Calculated properties

1. ZnTe (zinc telluride), Al atom occupying a Zn lattice site paired with an Al atom occupying a Zn lattice site: r²SCAN pair binding energy (Al_Zn^+1 + Al_Zn^+1 ⇌ (Al_Zn-Al_Zn)^+2, isolated defects minus complex) -0.33 eV
2. orthorhombic SnAg3, dilute limit of Ga doping: r²SCAN (remark: it replaces Sn; with a chemical potential of 0.0 eV for the replaced atom) dissolution energy from the elemental solute 0.05 eV
3. α-quartz silica [P3_221], C atom occupying a Si lattice site paired with a F atom occupying an O lattice site: r²SCAN (0/+1) charge transition level above the VBM 4.15 eV, (-1/0) charge transition level above the VBM 5.57 eV
4. Ba2GeAs2 [P2_1/c], (010) surface plane, Ba termination above Ba and 2 As, from the bulk band edges: HSE electron affinity (EA) 1.86 eV
5. Li6NBr3 [Ibca], Li self-interstitial, at the defect's most favorable μ limit: r2SCAN with HSE06 band edges formation energy (charge +1, Fermi level at VBM) -2.17 eV, formation energy (charge 0, Fermi level at VBM) 1.23 eV
6. ilmenite-type ZnGeO3 [R-3], Li on Zn's site: r2SCAN with HSE06 band edges (-1/0) charge transition level above the VBM 0.94 eV, (-1/0) charge transition level below the CBM 3.48 eV
7. L10 NiCu [P4/mmm], (100) surface, ending in Ni over Cu and, on the other side, ending in Cu over Ni: r²SCAN mean specific surface energy 2.11 J m-2, mean tensile surface stress averaged over in-plane directions 1.4 N/m
8. Pb2UO10P2 [P-1], neutral U vacancy, U-rich: r²SCAN ΔE_f 15.99 eV
9. La2W2O9 [P-1], (001) surface, ending in O over O and O, from the bulk band edges: HSE ionization potential 8.18 eV
10. Sn3CoCu2S8 [R-3m], (01-12) surface plane, a half layer of Cu termination above CoSnS4: r²SCAN work function φ 5.32 eV
11. SnB2O3F2 [P31m], In on Sn's site: HSE (0/+1) charge transition level above the VBM 1.21 eV, (0/+1) charge transition level below the CBM 4.60 eV, (-1/0) charge transition level above the VBM 2.61 eV, (-1/0) charge transition level below the CBM 3.20 eV
12. Cr3Ge0.5Ir0.5 [Pm-3n], statistically disordered mixed crystal: r²SCAN average volume per atom 13.4 Å^3/atom
13. InMgLa14 [P4/mmm], (101) surface plane, La7In termination above La7Mg: r²SCAN work function φ 3.15 eV
14. Bi2SrO4 [C2/m]: r2SCAN+rVV10 ΔE_hull 0.0 meV/atom, cohesive energy 4.54 eV/atom, crystal density 7.61 g/cm³, E_form (SOC) -1.799 eV/atom [experiment: density 7.392 g/cm³ (from XRD lattice parameters)]
15. C2H4NaO6P [P2/c]: HSE computed E_g (1L) 6.60 eV
16. YLa3O6 [Ia-3], Mg atom occupying a La lattice site: r2SCAN with HSE06 band edges number of unpaired electrons in the +2 charge state 1, number of unpaired electrons in the +1 charge state 0.00, number of unpaired electrons in the 0 charge state 1, number of unpaired electrons in the -1 charge state 0.00
17. ZnCdSeS [P3m1], (10-10) surface plane, CdSe termination above ZnS and, on the other side, ZnS termination above CdSe: r²SCAN mean specific surface energy 0.39 J m-2, mean tensile surface stress averaged over in-plane directions 0.2 N/m
18. LaTi0.125Ga0.875O3 [Pnma], statistically disordered mixed crystal: r2SCAN+U average volume per atom 11.9 Å^3/atom
19. Ti3Bi6TeO18 [P1], N atom occupying an O lattice site, site at 0.39 0.36 0.41, multiplicity 1, Wyckoff letter a: r2SCAN with HSE06 band edges (0/+1) charge transition level above the VBM 1.16 eV, (0/+1) charge transition level below the CBM 2.59 eV, (-1/0) charge transition level above the VBM 1.47 eV, (-1/0) charge transition level below the CBM 2.28 eV
20. Sr3GeO [Pnma], neutral O vacancy, O-rich: r2SCAN+rVV10 ΔE_f without atomic relaxation 7.27 eV, change in total magnetic moment 0.0 μ_B
21. GaSc3Te6 [Cmc2_1]: r2SCAN+rVV10 nearest-neighbour Ga–Te distance 2.59 Å, nearest-neighbour Sc–Te distance 2.90 Å
22. Sn2NiMgLa [P4/nmm], (001) surface plane, a half layer of Sn termination above 2 Mg: r²SCAN work function φ 4.79 eV
23. ordered ZnTe0.125Se0.875 [F-43m], F atom occupying a Se lattice site, 24g position, fractional coordinates 0.5, 0.25, 0.25, growth environment where the defect forms most readily: r2SCAN with HSE06 band edges energy of defect formation with the Fermi level at the gap centre 0.92 eV
24. Zr4C3O [Cmmm], (201) surface, ending in Zr4C3O over Zr4C3O: r²SCAN specific surface energy 1.62 J m-2
25. ZrSc2O [Cmmm], (100) surface plane, ZrSc2O termination above ZrSc2O: r²SCAN work function φ 3.53 eV
26. Ga2AuCuO4 [P-6m2], O self-interstitial, at the defect's most favorable μ limit: r2SCAN with HSE06 band edges (remark: further charges may be stable) formation energy (charge 0, Fermi level at VBM) 1.36 eV, formation energy (charge -1, Fermi level at VBM) 2.87 eV
27. Ag4P2S7 [C2/c]: r²SCAN ΔE_hull 0.0 meV/atom, cohesive energy 3.25 eV/atom, crystal density 4.28 g/cm³ [experiment: density 4.36 g/cm³ (monoclinic, X-ray density, X-ray diffraction)]
28. orthorhombic lanthanum titanium trioxide: r²SCAN average volume per atom 12.4 Å^3/atom [experiment: volume 12.52 Å³/atom (diffraction)]
29. HfNbO4 [P21/c], neutral Hf vacancy, Hf-rich: r²SCAN ΔE_f 3.57 eV
30. stannite-type ZnCu2SiTe4, (101) surface plane, a half layer of Zn termination above Te: r2SCAN+rVV10 mean specific surface energy 0.55 J m-2, mean tensile surface stress averaged over in-plane directions 0.0 N/m
31. WRh3 [P63/mmc], (10-11) surface, ending in 2 Rh over WRh: r²SCAN outward relaxation of surface Rh atoms relative to the slab center -0.11 Å
32. SnCdCuAgSe4 [I-4], N atom occupying a Se lattice site, at the defect's most favorable μ limit: r2SCAN+rVV10 with HSE06 band edges energy of defect formation with the Fermi level at the gap centre 3.47 eV